Simulation summary

[DFT-PBEsol] NaLaTi2O6 (sodium lanthanum titanium oxide) (I-42m), at 2 GPa: change in cell volume = -1.065 %
[GW (G0W0 from PBE)] MgHgS2 (magnesium mercury sulfide) (R3m): computed direct band gap = 1.501 eV
[PET-OMat-S (machine-learned potential)] LaAgLi (P-6m2): compression modulus = 37 GPa
[PET-OMat-S (machine-learned potential)] CrWHfN3 (chromium tungsten hafnium nitride) (P3m1) (remark: not the ground state): GH = 95.28 GPa, Hill Young's modulus EH = 253.6 GPa, C11 = 390.1 GPa, C12 = 165.5 GPa, C13 = 212.4 GPa, C33 = 294.6 GPa
[MACE-MPA-0 (machine-learned potential)] LaNbO4 (lanthanum niobium oxide) (Cmmm): atomic volume = 15.2 Å³ per atom; vs lab value: LaNbO4 (C2/c): volume 13.85 Å³/atom (diffraction)
[SCAN] Sc2GaAlO6 (P-6m2), -2.25% uniaxial strain along [1-100], other dimensions held: computed direct band gap = 4.095 eV
[HSE06@PBE] Be4Se3S (P-43m): computed band gap Eg = 3.45 eV
[rev-vdW-DF2] Mo2SSe3 (Pmn21): atomic volume = 19.9 Å³ per atom
[DFT-PBE] BaAl2SnO6 (R32): ΔEf = -2.30 eV atom⁻¹
[GFN1-xTB (tight binding)] Ge3C (P63mc): C44 = 36.30 GPa
[WC] Au-Ni-Sn compound Au2Ni3Sn2 (Cm) (remark: doubtful: it includes the strain energy of another functional's geometry): ΔEf = -0.11 eV atom⁻¹
[DFT-PBEsol] HfTe2I2, sheet: electron effective mass m* = 0.59 m_e
[DFT (LDA)] ZrHfO4 (Pmmn): atomic volume = 10.7 Å³ per atom
[DFT-PBEsol] rock-salt InN (Fm-3m), -0.75% biaxial strain in the (001) plane (remark: without LO-TO splitting): top zone-centre optical mode = 305 cm⁻¹; vs lab value: InN (F-43m): highest zone-centre phonon 457 cm⁻¹ (film, Raman scattering)
[HSE06@PBE] monoclinic AgO, +1.6% biaxial strain in the (001) plane: computed band gap Eg = 0.64 eV; vs lab value: unstrained AgO (monoclinic, P21/c): band gap 0.7 eV
[rev-vdW-DF2] SnGeS2, 2D sheet: electron affinity = 4.01 eV
[MACE-MPA-0 (machine-learned potential)] Ba2TiTaO6 (barium titanium tantalum oxide) (P4/mmm), -3% biaxial strain in the (110) plane: atomic volume = 13.3 Å³ per atom
[PET-OMat-S (machine-learned potential)] Ti-Ta-Al compound Ti3TaAl8 (Imm2), +1% biaxial strain in the (010) plane: atomic volume = 16.2 Å³ per atom
[DFT (LDA)] BaSrHgAs2 (barium strontium mercury arsenide) (P3m1) (remark: doubtful: it includes the strain energy of another functional's geometry): ΔEf = -0.96 eV atom⁻¹
[DFT-PBE] α-CaH2: atomic volume = 11.9 Å³ per atom; vs lab value: volume 12.23 Å³/atom (293 K, diffraction)
[DFT-PBE] PtNiGe2 (platinum nickel germanide) (Pmc21), -2% uniaxial strain along [001]: atomic volume = 15.2 Å³ per atom
[DFT-PBEsol] La2RuAlO6 (lanthanum ruthenium aluminum oxide) (P4/mmm), at 6 GPa: cell parameter a = 3.822 Å, c lattice constant = 7.629 Å, ρ = 7.477 g/cc, mean nearest-neighbor separation = 2.040 Å, shortest center-to-vertex distance in the Al coordination polyhedron = 1.826 Å, first-shell Al bond distance (max.) = 1.911 Å
[LDA (VWN)] KCrS2 (potassium chromium sulfide) (R-3m), on the lattice of KTiS2: computed band gap Eg = 0.90 eV
[PW91] Lu2ScAlO6 (lutetium scandium aluminum oxide) (P4/mmm): hole eff. mass (directional harmonic avg.) = 0.856 m_e